First-principles data

compound	space group	case	functional	remark	result	measured
tetragonal Ru3Ni2Al5	No. 123	-	GGA-PBEsol	-	intrinsic resistivity at 300 K 13.4 μΩ·cm	-
rhombohedral CdInSbTe	No. 160	-	HSE	-	calculated direct band gap 0.742 eV	-
cubic Zr3FeO	No. 221	-	AM05+SOC	not the ground state	density of states within about 0.2 eV of the Fermi energy 0.995 states/eV per atom; largest single-site spin moment (m_max) 2.636 Bohr magnetons; maximum absolute site-resolved orbital moment m_orb 0.092 Bohr magnetons	-
orthorhombic CuSbS	No. 62	-	GGA-PBEsol	-	volume per atom 21.8 Å3/atom	-
tetragonal ZnSe (zinc selenide)	No. 136	-	PET-MAD-S 1.6 (machine-learned potential)	-	volume per atom 23.9 Å3/atom	ZnSe (F-43m): volume 22.55 Å³/atom (diffraction)
monoclinic Ag2Au2SnPbO4	No. 5	-	r²SCAN	-	unit-cell parameter a 8.387 Å; lattice parameter b 9.100 Å; c-axis length 6.050 Å; mass density 9.562 g/cm3; mean NN distance 2.096 Å; conventional unit cell angle β 131.2 degrees	-
trigonal TaPd2P2	No. 164	using the ZrPd2P2 cell parameters	HISS	-	calculated band gap E_g 0.00 eV	-
tetragonal ordered Cd0.25Hg0.5Zn0.25Te	No. 115	-	GGA-PBEsol	without LO-TO splitting	highest optical phonon frequency at Γ 172 cm-1	-
tetragonal CsBe4P3	No. 123	at a pressure of 4 GPa	r²SCAN	-	volume per atom 16.1 Å3/atom	-
tetragonal YRhCoP2	No. 119	-	GGA-PBEsol	not the ground state	net spin moment 0.12 μ_B/atom	-
cubic InB3N4	No. 215	-	GGA-PBEsol	-	Poisson's ratio (Hill) 0.271; Vickers hardness (empirical model) 22.70 GPa; v_L (polycrystal) 9.499 km s⁻¹; polycrystalline shear wave velocity 5.327 km s⁻¹; elastic Debye temperature θ_D 883.9 K	-
orthorhombic ordered HgS0.25Se0.5Te0.25	No. 25	-	Stillinger-Weber (force field)	-	K_0 52 GPa	-
tetragonal HfV2O4	No. 141	-	HSE03	-	net spin moment 0.00 μ_B/atom	-
rhombohedral Zn3In2O6	No. 160	(0001) biaxial strain, ε = +1.5%	HSE	-	calculated band gap E_g 2.26 eV	unstrained Zn3In2O6 (lamellar, wurtzite-type ZnO slabs interspersed with InO3 lamella, R-3m): band gap 2.6 eV
orthorhombic AuBPAs	No. 25	-	rev-vdW-DF2	-	volume per atom 16.6 Å3/atom	-
trigonal Hf6O	No. 162	-	HSE	-	density of states within about 0.2 eV of the Fermi energy 0.372 states/eV per atom	-
tetragonal PdCuSbO	No. 129	-	GGA-PBEsol	-	E_form -0.31 eV atom⁻¹	-
monoclinic GaSeF	No. 11	-	rVV10	-	calculated band gap E_g 2.01 eV	-
rhombohedral HfNb2Si2C5	No. 160	-	LDA	doubtful: it includes the strain energy of another functional's geometry	E_form 0.09 eV atom⁻¹	-
tetragonal MnGa2	No. 123	-	PET-OMat-S (machine-learned potential)	-	softest optical mode frequency at q = 0 (negative if unstable) 121.2 cm-1	-
tetragonal ordered Mg0.2Zn0.8Se0.4Te0.6	No. 119	-	SevenNet-0 (machine-learned potential)	-	c44 23.29 GPa; Poisson's ratio (Hill) 0.332; v_L (polycrystal) 3.696 km s⁻¹; polycrystalline shear wave velocity 1.856 km s⁻¹; elastic Debye temperature θ_D 204.5 K	-
tetragonal LaZnN	No. 131	-	r²SCAN	-	c-axis resistivity scaling figure of merit (ρ_0λ) 25.36 10⁻¹⁶ Ω m²	-
orthorhombic ordered Mg0.25Zn0.75S0.25Te0.25Se0.5	No. 25	-	GGA-PBEsol	-	CBM effective mass 0.12 m_0	-
rhombohedral PtTe	No. 166	-	r2SCAN+D3(BJ)	-	volume per atom 22.8 Å3/atom	volume 22.65 Å³/atom (diffraction)